Simulation summary

- MgNb2S4 in Pnnm: PET-MAD-S 1.6+D3(BJ) (machine-learned potential) atomic volume 18 Å^3/atom
- Fe3RuP4 in C2, monoclinic: DFT (PBEsol) atomic volume 12 Å^3/atom
- Ta3W4 in I4/mmm: EAM (force field) atomic volume 17 Å^3/atom
- V4ZnGeC2 in P-6m2, hexagonal: DFT (r2SCAN) atomic volume 12 Å^3/atom
- In8Sn3 in C2/m, monoclinic: PET-OMat-S (machine-learned potential) (remark: doubtful: it relaxed to a cell whose proportions differ from the given one's by over 8%) atomic volume 28 Å^3/atom
- Mn2CoNi in C2/m, monoclinic: DFT (PBEsol) atomic volume 10 Å^3/atom
- In2Al3N5 in C2: hybrid DFT (HSE06) atomic volume 12 Å^3/atom
- LuBiO4 in C2/c, monoclinic: DFT (r2SCAN) atomic volume 13 Å^3/atom
- Fe10GaSn5 in Immm, orthorhombic: DFT (PBEsol) atomic volume 14 Å^3/atom
- Nb2O5 (niobium(V) oxide) in P2_1/m, monoclinic: r²SCAN+D3(BJ) atomic volume 12 Å^3/atom; vs measured: Nb2O5 (C2/c): volume = 11.91 Å³/atom (diffraction)
- NpS in Fm-3m: PET-OMat-S (machine-learned potential) atomic volume 21 Å^3/atom
- Li3TaNb2Co3Al3 in Cc, monoclinic: r²SCAN+rVV10 atomic volume 13 Å^3/atom
- YAg8 in I4/mmm, tetragonal: DFT (PBEsol) atomic volume 18 Å^3/atom
- K4Au4Se7S in Imm2: hybrid DFT (HSE06) atomic volume 28 Å^3/atom
- Pd3Zn2O8 in C2/m, monoclinic: hybrid DFT (HSE06) atomic volume 11 Å^3/atom
- NiAg7Al8 in Pm-3m: EAM (force field) atomic volume 17 Å^3/atom
- Sc2Pt3Sn in P-3m1, trigonal: DFT (PBEsol) atomic volume 17 Å^3/atom
- Rb2MgIBr3 in C2/m: PET-OMAD-S (machine-learned potential) atomic volume 37 Å^3/atom
- HfRuNiSi2 in I-4m2: DFT (PBEsol) atomic volume 14 Å^3/atom
- SrMgO2 in P3_121, trigonal: HSEsol atomic volume 15 Å^3/atom
- Cu4Zn2Si2TeSe7 in P1, triclinic: DFT (PBEsol) atomic volume 21 Å^3/atom
- TiWAs2 in Pmc21: PET-OMAD-S (machine-learned potential) atomic volume 16 Å^3/atom
- Ta2W in P-3m1, trigonal: r²SCAN+SOC atomic volume 17 Å^3/atom
- CrFe2PtPd2 in C2/m, monoclinic: DFT (PBEsol) atomic volume 13 Å^3/atom